Simulation summary

Compound & Space group & System & experiment & Method & Remark & Formation energy [eV atom⁻¹] \\
\hline
WZnSr$_{2}$O$_{6}$ & P2$_{1}$/c, no. 14 & - & - & LDA & - & -2.9 \\
BiSbSe$_{3}$ & R3m, no. 160 & - & - & PBE+D3(BJ) & - & -0.3 \\
ZnGeHf2O6 & R3 & - & - & GGA-PBEsol & - & -2.6 \\
AlGa$_{2}$In$_{2}$Sb$_{5}$ & Cm, no. 8 & - & - & TPSS & doubtful: it includes the strain energy of another functional's geometry & -0.1 \\
Ni$_{2}$CrS$_{4}$ & Fd$\bar{3}$m, no. 227 & - & - & AM05 & doubtful: it includes the strain energy of another functional's geometry & -0.4 \\
Ti$_{2}$GeSi$_{3}$ & C2, no. 5 & - & - & GGA-PBEsol & - & -0.6 \\
SnC & P6$_{3}$mc, no. 186 & - & - & GGA-PBE & doubtful: it includes the strain energy of another functional's geometry & 0.8 \\
CoNiGeSi & P21/m & - & - & PET-OMat-S (machine-learned potential) & - & -0.4 \\
beta-Si3N4 & P63/m & - & formation enthalpy = -1.226 eV/atom (powder, 298.15 K, fluorine combustion calorimetry) & MACE-MPA-0 (machine-learned potential) & - & -1.2 \\
TiZrSr$_{2}$O$_{6}$ & I4/m, no. 87 & - & - & GGA-PBE & - & -3.2 \\
NbTaNa$_{2}$O$_{6}$ & R3, no. 146 & - & - & LDA & - & -2.9 \\
Sn$_{4}$PbSrBa$_{2}$O$_{12}$ & I4/mmm, no. 139 & - & - & SevenNet-l3i5 (machine-learned potential) & - & -2.0 \\
AlYO$_{3}$ & Imma, no. 74 & - & AlYO3 (perovskite, Pnma): formation enthalpy = -1813.4 kJ/mol (298 K) & WC & doubtful: it includes the strain energy of another functional's geometry & -3.4 \\
TaN & P-62m & - & TaN (hexagonal): formation enthalpy = -251 kJ/mol (298 K) & RPBE & doubtful: it includes the strain energy of another functional's geometry & -1.0 \\
pyrite-type PdS2 & Pa-3 & - & PdS2 (Pbca): formation enthalpy = -81 kJ/mol (298 K, thermochemical tables) & MACE-MPA-0 (machine-learned potential) & - & -0.2 \\
Ga$_{6}$N$_{5}$P & P3m1, no. 156 & - & - & LDA & doubtful: it includes the strain energy of another functional's geometry & -0.5 \\
WNbSi$_{4}$ & P2$_{1}$/m, no. 11 & - & - & GGA-PBE & - & -0.4 \\
Ti$_{2}$TaHfGe$_{4}$Si$_{4}$ & C222, no. 21 & - & - & PET-MAD-S 1.6 (machine-learned potential) & - & -0.4 \\
Pt$_{2}$GeSi & Pm, no. 6 & - & - & GGA-PBEsol & - & -0.6 \\
TaWTe4 & P-6m2 & - & - & revTPSS & doubtful: it includes the strain energy of another functional's geometry & -0.2 \\
PbCsI$_{2}$Cl & P4/mmm, no. 123 & - & - & PBE+D3(BJ) & - & -1.4 \\
Fe2PtPd & Pmmm & - & - & GGA-PBEsol & - & -0.1 \\
Ga4Al2N5P & P3m1 & - & - & GGA-PBEsol & - & -0.7 \\
ZrTiO$_{4}$ & P2$_{1}$/c, no. 14 & - & ZrTiO4 (Pbcn): formation enthalpy = -2024.1 kJ/mol (298 K) & SevenNet-0 (machine-learned potential) & - & -3.2 \\
AlMn$_{3}$ & Fm$\bar{3}$m, no. 225 & - & - & SevenNet-l3i5 (machine-learned potential) & not the ground state & -0.1 \\
ReWS$_{2}$Te$_{2}$ & Pm, no. 6 & - & - & PET-OMAD-S (machine-learned potential) & doubtful: it includes the strain energy of another functional's geometry & -0.3 \\
Hf4Zr2C5N & Cm & - & - & r²SCAN & - & -1.3 \\
PtCu$_{3}$ & Pm$\bar{3}$m, no. 221 & - & formation enthalpy = -43.2 kJ/mol & MACE-MPA-0 (machine-learned potential) & - & -0.1 \\
Sn$_{3}$S$_{2}$Se$_{4}$ & R3, no. 146 & two-dimensional (2D) nanosheet, 1 layer & - & PBE+D3(BJ) & - & -0.3 \\
Fe$_{9}$MnTi$_{2}$N$_{3}$ & P$\bar{3}$m1, no. 164 & - & - & RPBE & doubtful: it includes the strain energy of another functional's geometry & -0.1 \\
TiO2(B) & C2/m & - & TiO2 (phase not stated): formation enthalpy = -912 kJ/mol (298 K) & GGA-PBE & - & -3.1 \\
AlTiAs & Fdd2, no. 43 & - & - & PW91 & doubtful: it includes the strain energy of another functional's geometry & -0.6 \\